Calculated properties

## K2TaNbO6 [Pm, #6]
PBE results
calculated band-gap energy: 1.97 eV
experiment: KTa0.5Nb0.5O3 (alloy): band gap = 3.6 eV

## InPbSe2 [P4/mmm, #123], lattice fixed to that of InPbS2
LDA results
calculated band-gap energy: 0.00 eV

## cubic perovskite KNbO3, lattice fixed to that of AgNbO3
LAK results
calculated band-gap energy: 2.07 eV

## zinc-blende SiGe [F-43m]
HSEsol results
calculated band-gap energy: 1.05 eV
experiment: Si0.5Ge0.5 (alloy, amorphous): optical gap = 1.45 eV (film, hydrogenated a-Si,Ge:H, about 50 at.% Ge, glow discharge, Tauc plot)

## Bi2OSBr2 [P-4m2, #115]
HSE03 results
calculated band-gap energy: 1.80 eV

## Ag2Li2OI2 [I4/mmm, #139], lattice fixed to that of Na2Li2OI2
PBEsol+D3 results
calculated band-gap energy: 0.80 eV

## InGaAl2N4 [Pm, #6], uniaxial [100] strain of +1.5%, laterally clamped
HSE06@PBE results
calculated band-gap energy: 2.72 eV

## MgZn2O3 [P3m1, #156], under biaxial strain of +3% in the (10-10) plane, other dimensions fixed
HSE06@PBE results
calculated band-gap energy: 2.77 eV
experiment: MgZn2O3 (alloy, P63mc): band gap = 3.99 eV (film, optical transmission)

## SnZn3Hf4O12 [Im-3, #204], uniaxial strain ε = +2.4% along [110]
LDA results
calculated band-gap energy: 3.45 eV

## TaSnSe4 [P2/m, #10], lattice fixed to that of TaPtSe4
PBE+D3(BJ) results
calculated band-gap energy: 0.00 eV

## BN [P-6m2, #187]
GW (G0W0 from PBE) results
calculated band-gap energy: 5.95 eV
experiment: optical gap = 6.04 eV (deep-UV cryogenic micro-photoluminescence of the exciton)

## IrPtAl2 [P4/mmm, #123]
PBE results
calculated band-gap energy: 0.00 eV